Crystal; Symmetry; Case; Method; Result; experimental value
orthorhombic In2O3 (indium sesquioxide); Pna21; -; r2SCAN+rVV10; V/N 13.4 Å^3/atom; In2O3 (R-3c): volume = 12.61 Å³/atom (diffraction)
HfZr2O6; P42/nmc; ion: Cu, by: interstitial, directions: 1; r2SCAN (on a learned potential's structures, which DFT didn't relax again where its forces were small, with any size correction from that potential's own relaxations); interstitial Cu migration barrier along the lowest-energy path 1.40 eV; -
rhombohedral Sc2W2C3N; R-3m; -; r2SCAN; magnetic moment 0.00 μ_B/atom; -
orthorhombic Ca2SnO4 (calcium orthostannate); Pbam; -; r2SCAN; ε∞ (r2SCAN) 3.66; -
trigonal In2HfTe4; P-3m1; -; r2SCAN+rVV10; magnetic moment 0.00 μ_B/atom; -
cubic Ca3Ir4Ge13; Pm-3n; -; r2SCAN; "shear modulus 61 GPa; E 155 GPa"; -
hexagonal AlTaN2; P63mc; -; r2SCAN; heat of formation -1.22 eV atom⁻¹; -
hexagonal Li2ZnO2; P63/mmc; -; r2SCAN+rVV10; heat of formation -1.82 eV atom⁻¹; -
rhombohedral Hf6InN; R-3; -; r2SCAN; "D_calc 12.68 g/cm³; energy relative to competing phases 67 meV atom⁻¹; cohesive energy per atom 6.22 eV atom⁻¹; D(EF) 0.74 per eV per atom"; -
tetragonal LaNiBH; P4/nmm; -; r2SCAN; V/N 13.7 Å^3/atom; -
CsBaH3; Pnma; -; r2SCAN; K0 16 GPa; -
monoclinic Ti3SnO8; P2; -; G₀W₀@r2SCAN; calculated G0W0 band gap 4.19 eV; -
orthorhombic ordered MgSe0.5S0.5; Pmmn; -; SCAN; D_calc 2.94 g/cm³; -
YAl3C3; Pbca; (110) surface; r2SCAN; surface formation energy 2.05 J/m^2; -
monoclinic La4Zn3O9; Cc; -; r2SCAN+U; D_calc 6.69 g/cm³; -
orthorhombic CdZn2Sn3N6(010) surface; Pna21; -; r2SCAN+rVV10; surface formation energy 1.75 J/m^2; -